First-principles data

Formula & Symmetry & System & Functional & Remark & Result & experimental value \\
\hline
Cd$_3$S$_2$Se & #157 & neutral vacancy on the Se sublattice (V$_\text{Se}$), calculated in a cell of 36 atoms & PBE0@PBE & - & computed maximum bandgap in the neighbourhood of the Fermi energy 3.209 eV; computed energy gap between occupied and unoccupied states 3.209 eV & - \\
NbTaC$_2$(110) surface & #123 & film thickness 4.5 Å & DFT (PBEsol) & - & density of electronic states g(E) within roughly 0.2 eV on either side of the Fermi level 0.391 states/eV per atom & - \\
AuYGe & #186 & - & DFT (PBE) & - & volume 21.2 Å³/atom & volume = 20.52 Å³/atom (diffraction) \\
CoHgPd$_2$O$_4$ & #12 & - & DFT-LDA & - & lattice constant a 11.84 Å; lattice parameter b 2.799 Å; length of lattice vector c 5.947 Å; density 9.057 g/cc; mean NN distance 1.918 Å; conventional unit-cell parameter β 93.20 ° & - \\
Fe$_2$Mn & #164 & - & MACE-MPA-0 (machine-learned potential) & - & volume 11.3 Å³/atom & - \\
SrCsBr$_3$(100) surface & #62 & film thickness 4.2 Å & PBE+D4 & - & ionization potential (IP) 6.09 eV & - \\
Ti$_3$WO$_8$ & #65 & neutral vacancy on the O sublattice (V$_\text{O}$) (site 2 of 3), calculated in a cell of 24 atoms & DFT (PBE) & - & net spin magnetic moment per cell 3.313 μB; largest local magnetic moment (spin contribution) 0.351 μB & - \\
TiWC$_2$ & #166 & neutral vacancy on the Ti sublattice (V$_\text{Ti}$), 28 atoms per supercell, pure elements as reference & DFT-LDA & doubtful: it includes the strain energy of another functional's geometry & E$_{form}$ 5.65 eV & - \\
Mo(111) surface & - & film thickness 6.4 Å & LDA (VWN) & - & computed bandgap 0.00 eV & bulk Mo (Im-3m): band gap = 0 eV (a metal, no gap) \\
NiFe$_4$ & #139 & - & EAM (force field) & without LO-TO splitting & highest optical phonon frequency at Γ 360 cm⁻¹ & - \\
NiPtGeSi & #99 & - & DFT (PBEsol) & - & E$_f$ -0.42 eV per atom & - \\
Al$_2$GaAs$_3$(010) surface & #44 & film thickness 18.1 Å & DFT (PBEsol) & - & surface energy γ 0.84 J m⁻² & - \\
2H-WS$_2$ & - & neutral vacancy on the S sublattice (V$_\text{S}$), 24-atom supercell, S-rich conditions & r2SCAN meta-GGA & doubtful: it includes the strain energy of another functional's geometry & E$_{form}$ 3.26 eV & - \\
GeS & - & As on the S site (As$_\text{S}$) in a sheet, 1-in-16 replacement & DFT-LDA & doubtful & net spin magnetic moment per cell 0.494 μB; largest local magnetic moment (spin contribution) 0.120 μB & - \\
InGaPAs & Pmm2 & neutral P-on-As antisite, 32-atom cell & r2SCAN meta-GGA & - & mean radial shift ⟨Δr⟩ of the defect's first neighbours (negative if inward) -0.061 Å; greatest distance moved by any host atom 0.065 Å & - \\
Ca$_3$PI$_3$ & #214 & neutral interstitial Cu (Cu$_\text{i}$), calculated in a cell of 28 atoms & DFT (PBEsol) & doubtful & net spin magnetic moment per cell 0.328 μB; largest local magnetic moment (spin contribution) 0.009 μB & - \\
Mg$_4$SiGe & #166 & +1.6% biaxial strain in the (0001) plane ({111} of the parent cubic lattice) & AM05 & - & computed energy gap between occupied and unoccupied states 0.022 eV & - \\
Sn$_3$Ge$_3$N$_8$ & #174 & - & r2SCAN meta-GGA & doubtful & hole conductivity effective mass (directional harmonic mean) 1.747 mₑ & - \\
TaAlN$_2$O & #9 & neutral vacancy on the N sublattice (V$_\text{N}$) (next to 1 Al and 2 Ta), calculated in a cell of 40 atoms & HSE06 hybrid DFT & - & computed maximum bandgap in the neighbourhood of the Fermi energy 1.746 eV; computed energy gap between occupied and unoccupied states 1.044 eV; net spin magnetic moment per cell 1 μB; largest local magnetic moment (spin contribution) 0.092 μB & - \\
HfTaNbC3 & Imm2 & (010) surface, 9.0 Å film & r2SCAN meta-GGA & - & surface energy γ 1.61 J m⁻² & - \\
CuAlTe2 & P3m1 & - & DFT (PBEsol) & doubtful & elastic stiffness constant C$_{44}$ 15.12 GPa; polycrystalline Poisson's ratio ν (Hill average) 0.373 & - \\
SnGeSeTe(11$\bar{2}$0) surface & #160 & film thickness 6.3 Å & DFT (PBE) & - & surface energy γ 0.31 J m⁻² & - \\
VTiO$_4$(010) surface & #65 & film thickness 9.8 Å & DFT-LDA & - & net magnetization 0.17 μB per atom & - \\
Bi2SSeTe & R3m & 2D sheet, 2 layers & GLLB-SC & - & computed smallest direct gap 0.962 eV & - \\
Sn$_2$Ag$_2$Sr & #139 & - & DFT (PBE) & - & volume 26.4 Å³/atom & volume = 25.58 Å³/atom (diffraction) \\
Nb$_2$LiNaO$_6$ & #146 & neutral Na on the Li site (Na$_\text{Li}$), 40 atoms per supercell, pure elements as reference & SevenNet-l3i5 (machine-learned potential) & - & E$_{form}$ 0.32 eV & - \\
SnNiAg$_2$(100) surface & #129 & film thickness 8.4 Å & DFT (PBE) & - & computed bandgap 0.00 eV & - \\
AlGaN$_2$ & #8 & neutral vacancy on the N sublattice (V$_\text{N}$) (site 4 of 6), calculated in a cell of 24 atoms & DFT (PBEsol) & doubtful & net spin magnetic moment per cell 0.021 μB; largest local magnetic moment (spin contribution) 0.004 μB & - \\
alpha-Bi(11$\bar{2}$0) surface & - & film thickness 9.2 Å & DFT (PBE) & - & WF 4.01 eV & Bi (α-As type, R-3m): work function = 4.3 eV \\
TaSe2 & P63/mmc & sheet, 4 layers & DFT-LDA & - & WF 5.69 eV & TaSe2 (P63/mmc): work function = 5.5 eV (film, 4 layers, in-situ ultraviolet photoemission) \\
SnSi5 & Imm2 & - & DFT (PBE) & - & hole conductivity effective mass (directional harmonic mean) 0.192 mₑ & - \\
alpha-SnSe & Pnma & sheet, 3 layers & DFT-LDA & - & ionization potential (IP) 4.61 eV & SnSe (orthorhombic (GeS-type, Pnma)): ionisation energy = 4.92 eV ((100) face, XPS secondary cut-off) \\